Calculated properties

* Al3AsSb2 (space group P3m1), Si substituting for Sb (site 4 of 4), 6.25% Si: HSE06 hybrid DFT calculated largest energy gap near the Fermi level 0.936 eV, calculated energy separation between the highest filled and lowest empty states 0.000 eV
* In2PSb (space group R-3m): PBEsol+SOC density of states within about 0.2 eV of the Fermi energy 0.463 states/eV per atom, mean carrier speed at the Fermi energy 7.899 10⁵ m/s
* CdSb2TiS6 (space group R3), point defect V_Sb^0 (site 1 of 2), pure-element reservoirs, 30-atom supercell: SevenNet-l3i5 (machine-learned potential) E_form 1.80 eV
* Ti4PbSnBa2O12 (space group Amm2): GGA-PBE (remark: doubtful) effective mass of electrons 1.00 mₑ
* Cd3Sc (space group P63/mmc), (0001) slab, film thickness 4.8 Å: r2SCAN meta-GGA work function Φ 4.06 eV
* VSnSe3S, sheet: GGA-PBEsol (remark: doubtful: the cell and its end members may not have kept one structure) mixing energy relative to isostructural VSnSe4 and VSnS4 sheets -5.370 meV atom⁻¹
* NiHfSi2 (space group Pmn21), (100) slab, film thickness 3.9 Å: GGA-PBEsol density of states within about 0.2 eV of the Fermi energy 0.438 states/eV per atom
* Pd3P (space group Pnma): PET-MAD-S 1.6 (machine-learned potential) volume per atom 14.6 A^3/atom; vs expt.: volume = 14.35 Å³/atom (diffraction)
* SnPtS4 (space group C2/m), sheet, 1 layer: PBE+D3(BJ) cleaving energy 0.41 J/m²
* GaS (space group P63mc), two-dimensional crystal, 1-layer-thick film: HSE06@PBE ionisation energy 6.81 eV; vs expt.: GaS (P63/mmc): ionisation energy = 6.5 eV
* beta-RuP4 (space group P-1), point defect Si_P (site 5 of 6), 4.17% Si substitution: GGA-PBE calculated energy separation between the highest filled and lowest empty states 0.000 eV
* Ge2BiSbTe2Se3 (space group Cm): GGA-PBEsol formation energy -0.18 eV/atom
* β-PbO (space group Pbcm), two-dimensional crystal, 2 layers thick: rVV10 cleaving energy 0.44 J/m²
* AlIr (space group R-3m): vdW-DF-cx calculated band gap Eg 0.00 eV
* K4HfCS6 (space group Imm2), (010) surface, 5.7 Å film: optB86b-vdW ionisation energy 4.11 eV
* VTaMgO6 (space group Amm2): PBE+U (remark: doubtful) effective mass of electrons 2.61 mₑ
* Ga2InP3 (space group P3m1), point defect Cd_Ga (site 1 of 2), 1 of 8 replaced: r2SCAN meta-GGA lattice parameter a 3.972 angstrom, lattice parameter c 9.822 angstrom, average distance from the dopant site to its 4 nearest neighbors 2.529 angstrom, volumetric strain based on volume per atom 1.696 %
* Cu3InO2 (space group P2), (100) slab, film thickness 4.6 Å: GGA-PBE surface energy γ 0.38 J/m²
* 2H-MoTe2, two-dimensional crystal, 2 layers thick: HSE06@PBE CBM depth below vacuum 3.48 eV; vs expt.: MoTe2 (P63/mmc): electron affinity = 4.14 eV (film, 5.6 nm, UPS valence edge combined with the Tauc gap)
* SnSSe (space group P21/m), sheet, 2 layers: DFT-LDA ionisation energy 6.32 eV
* VZrS4 (space group P-6m2), point defect P_S (next to 3 Zr), +1% (0001) epitaxial strain, dopant fraction 1/16: MACE-MPA-0 (machine-learned potential) (remark: doubtful: it includes the strain energy of another functional's geometry) substitutional energy 2.11 eV
* PbSnSe2, two-dimensional crystal: GGA-PBEsol CBM depth below vacuum 3.36 eV
* MoWTa2P4 (space group Amm2), point defect Te_P (next to 1 Mo, 4 Ta and 1 W), 1 of 12 replaced: r2SCAN+D3(BJ) (remark: doubtful: it includes the strain energy of another functional's geometry) substitutional energy 3.23 eV
* Th2SiGeO8 (space group I-4m2), point defect B_Ge, 1 of 4 replaced: r2SCAN meta-GGA total magnetization of the cell 1 Bohr magnetons, highest spin moment of any atom 0.172 Bohr magnetons